TlHg3As2Cl3 (Pbcm): theory against experiment

Volume
- calculated, r2SCAN+rVV10: 26.2 Å³/atom
- measured: 26.42 Å³/atom (diffraction)